Computed values

GLLB-SC gives rock-salt aluminium nitride ((111) biaxial strain, ε∥ = +1.6%, ε⊥ = 0) a computed band-gap energy of 7.20 eV. Experimentally, unstrained AlN (2H, P63mc) has a band gap of 6.2 eV (direct). PBEsol gives TaCo2 [Fd-3m] an atomic volume of 12.2 Å3/atom. Experiment gives TaCo2 (Fd-3m) a volume of 12.59 Å³/atom (diffraction). PBE gives MgLa2MoO6 [No. 148] an atomic volume of 12.8 Å3/atom. PBEsol predicts that corundum divanadium trioxide [No. 167] ((10-10) biaxial strain, ε∥ = -3%, ε⊥ = 0) has a DOS within ~0.2 eV of EF of 0.385 states/eV per atom, a spin polarization P close to the Fermi level of 17.69 %, a highest spin magnetic moment among all atomic sites of 0.955 μB and an average of the two in-plane principal stresses (tension taken as positive) of -20.29 GPa. When unstrained V2O3 (R-3c) is measured, the ordered moment is 1.2 μB (for V). PBEsol predicts that a 2D form of Zr2S3Se (remark: doubtful) has an ionization potential (IP) of 6.20 eV. PBEsol gives Ti2MoPtSi4 [No. 6] (16 GPa) a longest Si–neighbour distance in the first coordination sphere of 2.901 Å and a volumetric strain of -8.743 %. RPBE gives Tl9Sb2AsS9 [No. 156] ((11-20)-plane biaxial strain: +2%) a computed band-gap energy of 1.68 eV. PBE gives LuYGa2O6 [P4/mmm] a formation enthalpy of -2.35 eV atom⁻¹. PBE+D3(BJ) gives La2Se3 (dilanthanum triselenide) [No. 166] a Hill shear modulus of 11.47 GPa, a modulus of elasticity (Hill average) of 30.55 GPa, an elastic tensor component C11 of 69.55 GPa, an elastic tensor component C12 of 25.23 GPa and an elastic tensor component C13 of 18.06 GPa. GFN1-xTB (tight binding) predicts that SnSiGe2 [P-4m2] (+1.2% uniaxial strain along [001]) has a frequency of the lowest Γ-point optical mode (negative values denote imaginary frequencies) of 28.36 1/cm. r2SCAN gives YTaO4 [Cmmm] an atomic volume of 13.2 Å3/atom. In the lab, YTaO4 (P2/c) shows a volume of 12.25 Å³/atom (diffraction). PBE gives TiBiFe2O6 [No. 146] a net spin moment of 0.01 μ_B/atom. HSE06 predicts that t-elemental selenium has a computed band-gap energy of 1.62 eV. In experiments on it, the band gap is 1.74 eV (hexagonal, 300 K). GFN1-xTB (tight binding) gives BN (boron nitride) [No. 187] ((0001)-plane biaxial strain: -1%) (remark: without LO-TO splitting) a maximum zone-center phonon frequency (no LO-TO splitting) of 1316 1/cm. In experiments on unstrained BN (hexagonal, P63/mmc), the highest zone-centre phonon is 1370 cm⁻¹ (Lorentz oscillator parameters from literature infrared data). PBE predicts that In4AlP2Sb3 [No. 160] ((0001)-plane biaxial strain: +2.25%) has a computed band-gap energy of 0.00 eV. PBEsol gives Ba3RhNbO7 [I4mm] a formation enthalpy of -2.49 eV atom⁻¹. GFN1-xTB (tight binding) gives Ga4SbAs3 [No. 215] (in the In4SbAs3 lattice) a Hill shear modulus of 19.19 GPa, a modulus of elasticity (Hill average) of 45.73 GPa, an elastic tensor component C11 of 46.06 GPa, an elastic tensor component C12 of 14.04 GPa, an elastic tensor component C44 of 21.66 GPa and a Poisson's ratio (Voigt–Reuss–Hill average) of 0.192. PBE gives PbTiO2Se [No. 123] (in the PbTiO2S lattice) (remark: doubtful) a Hill shear modulus of 62.35 GPa, a modulus of elasticity (Hill average) of 163.1 GPa, an elastic tensor component C11 of 286.0 GPa, an elastic tensor component C12 of 168.9 GPa, an elastic tensor component C13 of 43.00 GPa and an elastic tensor component C33 of 233.3 GPa. PBE gives AuHg3 [No. 221] a formation enthalpy of 0.16 eV atom⁻¹. MACE-MPA-0 (machine-learned potential) gives alpha-caesium chloride [No. 221] (0.5 GPa) an atomic volume of 36.0 Å3/atom. When CsCl (Pm-3m) at ambient pressure is measured, the volume is 34.84 Å³/atom (diffraction). PBEsol gives SnGeO4 [No. 14] ((001)-plane biaxial strain: -0.5%) an a of 5.447 Å, a unit cell dimension b of 4.613 Å, a unit-cell edge length c of 5.500 Å, a theoretical density of 6.612 g/cm3, a nearest-neighbor distance averaged over all atoms of 1.917 Å and a minimum first-shell distance around Ge of 1.865 Å. WC predicts that ZnPbSeTe [No. 156] has a frequency of the lowest Γ-point optical mode (negative values denote imaginary frequencies) of 16.18 1/cm. PBE0@PBE gives InGa3Al2P6 [No. 8] a computed band-gap energy of 2.72 eV. PET-OMat-S+D3(BJ) (machine-learned potential) predicts that BeTe2 [No. 205] has a Hill shear modulus of 34.21 GPa, a modulus of elasticity (Hill average) of 86.04 GPa, an elastic tensor component C11 of 88.23 GPa, an elastic tensor component C12 of 44.62 GPa, an elastic tensor component C44 of 46.26 GPa and a Poisson's ratio (Voigt–Reuss–Hill average) of 0.258. PET-OMat-S (machine-learned potential) gives TaW7 [No. 10] a B0 of 281 GPa. PBEsol gives BaAl2 [No. 227] (remark: without LO-TO splitting) a maximum zone-center phonon frequency (no LO-TO splitting) of 270 1/cm. PBEsol gives MgNiCr4O8 [No. 216] ((111) biaxial strain, ε∥ = +3.6%, ε⊥ = 0) a nearest-neighbor distance averaged over all atoms of 2.005 Å, a minimum first-shell distance around O of 1.988 Å and a longest O–neighbour distance in the first coordination sphere of 2.056 Å. rev-vdW-DF2 predicts that MoVS4 [No. 187] ((0001)-plane biaxial strain: +3%) has an atomic volume of 18.3 Å3/atom. GW (G₀W₀@PBE) gives macedonite (lead(II) titanate) a computed band-gap energy of 3.49 eV. PET-MAD-S 1.6 (machine-learned potential) gives K2YTe2F [No. 65] a Hill shear modulus of 14.81 GPa, a modulus of elasticity (Hill average) of 39.07 GPa, a Poisson's ratio (Voigt–Reuss–Hill average) of 0.319, a vL (polycrystal) of 3.775 km s⁻¹, a transverse acoustic velocity vT in polycrystalline form of 1.946 km s⁻¹ and a θD^el of 206.0 K. GW (G₀W₀@PBE) predicts that CdZn3S3Se [No. 160] ((0001)-plane biaxial strain: +3%) has a computed band-gap energy of 2.09 eV. r2SCAN gives TaNbC2 [No. 174] an atomic volume of 12.2 Å3/atom.